DFT results

In3As2Sb [Immm], +1% biaxial strain in the (001) plane
functional: PET-OMAD-S (machine-learned potential)
V/N: 24.4 A^3/atom

lead germanide (PbGe$_{9}$) [I$\bar{4}$m2], biaxial ε$_{∥}$ = -0.5%, (100) plane
functional: r²SCAN
V/N: 24.3 A^3/atom

HfCuPb intermetallic [Pnma]
functional: PET-OMat-S (machine-learned potential)
V/N: 19.8 A^3/atom

RuPd3 [Pm-3m]
functional: LAK
V/N: 15.7 A^3/atom

Pt$_{2}$CoNi$_{9}$ intermetallic [P4/mmm]
functional: MACE-MPA-0 (machine-learned potential)
V/N: 11.8 A^3/atom

calcium magnesium germanide (CaMg$_{2}$Ge$_{2}$) [I4/mmm]
functional: OFR2
V/N: 21.6 A^3/atom

TiCo6Si5 [Cmmm], at 6 GPa
functional: r²SCAN
remark: doubtful
V/N: 10.6 A^3/atom

C$_{2}$H$_{6}$Cl$_{5}$TaTe [Cmc2$_{1}$]
functional: rVV10
V/N: 17.3 A^3/atom
measured: volume 17.25 Å³/atom (100 K, diffraction)